DFT results

PtSi2 in Fm-3m / r²SCAN (remark: metallic, and in good metals electrons carry most of the heat) / electronic thermal conductivity by Wiedemann Franz at 300 K: 34 W/(m K) / bulk over shear modulus: 7.55 / longitudinal sound speed: 4.77 km/s / transverse sound speed: 1.60 km/s / mean sound speed: 1.82 km/s / Debye temperature: 215 K / minimum lattice thermal conductivity: 0.70 W/(m K)
AuBaSi3 in I4mm / r²SCAN (remark: metallic, and in good metals electrons carry most of the heat) / electronic thermal conductivity by Wiedemann Franz at 300 K: 39 W/(m K) / bulk over shear modulus: 1.49 / longitudinal sound speed: 4.76 km/s / transverse sound speed: 2.84 km/s / mean sound speed: 3.14 km/s / Debye temperature: 341 K / minimum lattice thermal conductivity: 0.77 W/(m K)
CdAu3 in Pm-3m / r²SCAN (remark: metallic, and in good metals electrons carry most of the heat) / electronic thermal conductivity by Wiedemann Franz at 300 K: 120 W/(m K) / bulk over shear modulus: 8.08 / longitudinal sound speed: 3.08 km/s / transverse sound speed: 1.00 km/s / mean sound speed: 1.14 km/s / Debye temperature: 130 K / minimum lattice thermal conductivity: 0.41 W/(m K)
GaRuV in I4mm / r²SCAN (remark: metallic, and in good metals electrons carry most of the heat) / electronic thermal conductivity by Wiedemann Franz at 300 K: 30 W/(m K) / bulk over shear modulus: 2.15 / longitudinal sound speed: 6.15 km/s / transverse sound speed: 3.30 km/s / mean sound speed: 3.68 km/s / Debye temperature: 460 K / minimum lattice thermal conductivity: 1.2 W/(m K)
C36 Zn2Nb / r²SCAN (remark: metallic, and in good metals electrons carry most of the heat) / electronic thermal conductivity by Wiedemann Franz at 300 K: 20 W/(m K) / bulk over shear modulus: 1.63 / longitudinal sound speed: 5.80 km/s / transverse sound speed: 3.37 km/s / mean sound speed: 3.74 km/s / Debye temperature: 454 K / minimum lattice thermal conductivity: 1.2 W/(m K)
ScPt2Zn3 in P6/mmm / r²SCAN (remark: metallic, and in good metals electrons carry most of the heat) / electronic thermal conductivity by Wiedemann Franz at 300 K (PBEsol): 50 W/(m K) / bulk over shear modulus: 2.74 / longitudinal sound speed: 4.48 km/s / transverse sound speed: 2.22 km/s / mean sound speed: 2.49 km/s / Debye temperature: 294 K / minimum lattice thermal conductivity: 0.78 W/(m K)
Al4PdSi in R-3m / r²SCAN (remark: metallic, and in good metals electrons carry most of the heat) / electronic thermal conductivity by Wiedemann Franz at 300 K: 50 W/(m K) / bulk over shear modulus: 2.67 / longitudinal sound speed: 6.23 km/s / transverse sound speed: 3.11 km/s / mean sound speed: 3.49 km/s / Debye temperature: 401 K / minimum lattice thermal conductivity: 1.0 W/(m K)
Au3Ag2 in I4/mmm / r²SCAN (remark: metallic, and in good metals electrons carry most of the heat) / electronic thermal conductivity by Wiedemann Franz at 300 K: 240 W/(m K) / bulk over shear modulus: 5.13 / longitudinal sound speed: 3.30 km/s / transverse sound speed: 1.30 km/s / mean sound speed: 1.47 km/s / Debye temperature: 169 K / minimum lattice thermal conductivity: 0.49 W/(m K)
beta-Cu3Ti / r²SCAN (remark: metallic, and in good metals electrons carry most of the heat) / electronic thermal conductivity by Wiedemann Franz at 300 K: 26 W/(m K) / bulk over shear modulus: 2.74 / longitudinal sound speed: 5.48 km/s / transverse sound speed: 2.72 km/s / mean sound speed: 3.05 km/s / Debye temperature: 390 K / minimum lattice thermal conductivity: 1.1 W/(m K)
Pd3La7 in P63mc / r²SCAN (remark: metallic, and in good metals electrons carry most of the heat) / electronic thermal conductivity by Wiedemann Franz at 300 K: 2.4 W/(m K) / bulk over shear modulus: 3.98 / longitudinal sound speed: 2.87 km/s / transverse sound speed: 1.24 km/s / mean sound speed: 1.40 km/s / Debye temperature: 133 K / minimum lattice thermal conductivity: 0.30 W/(m K); vs observed: Debye temperature 159 K (hexagonal Th7Fe3-type, calorimetric, heat capacity)
Al6AuCuY2 in P4mm / r²SCAN (remark: metallic, and in good metals electrons carry most of the heat) / electronic thermal conductivity by Wiedemann Franz at 300 K: 47 W/(m K) / bulk over shear modulus: 2.03 / longitudinal sound speed: 5.47 km/s / transverse sound speed: 2.99 km/s / mean sound speed: 3.33 km/s / Debye temperature: 373 K / minimum lattice thermal conductivity: 0.90 W/(m K)
AlCu2Ba in R-3m / r²SCAN (remark: metallic, and in good metals electrons carry most of the heat) / electronic thermal conductivity by Wiedemann Franz at 300 K: 42 W/(m K) / bulk over shear modulus: 2.35 / longitudinal sound speed: 4.01 km/s / transverse sound speed: 2.09 km/s / mean sound speed: 2.34 km/s / Debye temperature: 245 K / minimum lattice thermal conductivity: 0.56 W/(m K)
AlZnSr2 in R3m / r2SCAN+rVV10 (remark: metallic, and in good metals electrons carry most of the heat) / electronic thermal conductivity by Wiedemann Franz at 300 K (r2SCAN): 19 W/(m K) / bulk over shear modulus: 1.77 / longitudinal sound speed: 3.46 km/s / transverse sound speed: 1.97 km/s / mean sound speed: 2.19 km/s / Debye temperature: 199 K / minimum lattice thermal conductivity: 0.38 W/(m K)
Nb2CTeSe in P3m1 / r2SCAN+rVV10 (remark: metallic, and in good metals electrons carry most of the heat) / electronic thermal conductivity by Wiedemann Franz at 300 K (r2SCAN): 7.0 W/(m K) / bulk over shear modulus: 1.41 / longitudinal sound speed: 4.26 km/s / transverse sound speed: 2.57 km/s / mean sound speed: 2.84 km/s / Debye temperature: 320 K / minimum lattice thermal conductivity: 0.75 W/(m K)
Zn3Y in Pnma / r²SCAN (remark: metallic, and in good metals electrons carry most of the heat) / electronic thermal conductivity by Wiedemann Franz at 300 K: 20 W/(m K) / bulk over shear modulus: 1.82 / longitudinal sound speed: 4.61 km/s / transverse sound speed: 2.60 km/s / mean sound speed: 2.89 km/s / Debye temperature: 328 K / minimum lattice thermal conductivity: 0.79 W/(m K)
InPt2Y2 in P4/mbm / r²SCAN (remark: metallic, and in good metals electrons carry most of the heat) / electronic thermal conductivity by Wiedemann Franz at 300 K: 21 W/(m K) / bulk over shear modulus: 2.80 / longitudinal sound speed: 3.91 km/s / transverse sound speed: 1.92 km/s / mean sound speed: 2.16 km/s / Debye temperature: 229 K / minimum lattice thermal conductivity: 0.55 W/(m K)
Cu3Ge in Pm-3m / r²SCAN (remark: metallic, and in good metals electrons carry most of the heat) / electronic thermal conductivity by Wiedemann Franz at 300 K: 130 W/(m K) / bulk over shear modulus: 2.83 / longitudinal sound speed: 4.89 km/s / transverse sound speed: 2.40 km/s / mean sound speed: 2.69 km/s / Debye temperature: 346 K / minimum lattice thermal conductivity: 1.0 W/(m K)
PdRuSc2 in P4/mmm / r²SCAN (remark: metallic, and in good metals electrons carry most of the heat) / electronic thermal conductivity by Wiedemann Franz at 300 K: 130 W/(m K) / bulk over shear modulus: 2.14 / longitudinal sound speed: 5.53 km/s / transverse sound speed: 2.96 km/s / mean sound speed: 3.31 km/s / Debye temperature: 383 K / minimum lattice thermal conductivity: 0.96 W/(m K)
Rh2YSi2 in I4/mmm / r²SCAN (remark: metallic, and in good metals electrons carry most of the heat) / electronic thermal conductivity by Wiedemann Franz at 300 K: 39 W/(m K) / bulk over shear modulus: 1.72 / longitudinal sound speed: 6.39 km/s / transverse sound speed: 3.66 km/s / mean sound speed: 4.07 km/s / Debye temperature: 478 K / minimum lattice thermal conductivity: 1.2 W/(m K)
Cr3Si-type PtMo3 / r²SCAN (remark: metallic, and in good metals electrons carry most of the heat) / electronic thermal conductivity by Wiedemann Franz at 300 K (PBEsol + spin-orbit coupling): 11 W/(m K) / bulk over shear modulus: 3.29 / longitudinal sound speed: 5.54 km/s / transverse sound speed: 2.58 km/s / mean sound speed: 2.90 km/s / Debye temperature: 347 K / minimum lattice thermal conductivity: 0.96 W/(m K)
In2CuCa in Cmcm / r²SCAN (remark: metallic, and in good metals electrons carry most of the heat) / electronic thermal conductivity by Wiedemann Franz at 300 K: 50 W/(m K) / bulk over shear modulus: 1.58 / longitudinal sound speed: 4.12 km/s / transverse sound speed: 2.41 km/s / mean sound speed: 2.67 km/s / Debye temperature: 284 K / minimum lattice thermal conductivity: 0.63 W/(m K)
Hf5Ge3 in P63/mcm / r²SCAN (remark: metallic, and in good metals electrons carry most of the heat) / electronic thermal conductivity by Wiedemann Franz at 300 K: 20 W/(m K) / bulk over shear modulus: 1.72 / longitudinal sound speed: 4.54 km/s / transverse sound speed: 2.60 km/s / mean sound speed: 2.89 km/s / Debye temperature: 322 K / minimum lattice thermal conductivity: 0.76 W/(m K)
IrCoMnGe in F-43m / r²SCAN (remark: metallic, and in good metals electrons carry most of the heat) / electronic thermal conductivity by Wiedemann Franz at 300 K (PBEsol): 41 W/(m K) / bulk over shear modulus: 2.73 / longitudinal sound speed: 5.15 km/s / transverse sound speed: 2.55 km/s / mean sound speed: 2.87 km/s / Debye temperature: 363 K / minimum lattice thermal conductivity: 1.0 W/(m K)
Sc3RhAl3Sn2 in P-62m / r²SCAN (remark: metallic, and in good metals electrons carry most of the heat) / electronic thermal conductivity by Wiedemann Franz at 300 K: 22 W/(m K) / bulk over shear modulus: 1.47 / longitudinal sound speed: 5.84 km/s / transverse sound speed: 3.49 km/s / mean sound speed: 3.86 km/s / Debye temperature: 427 K / minimum lattice thermal conductivity: 0.99 W/(m K)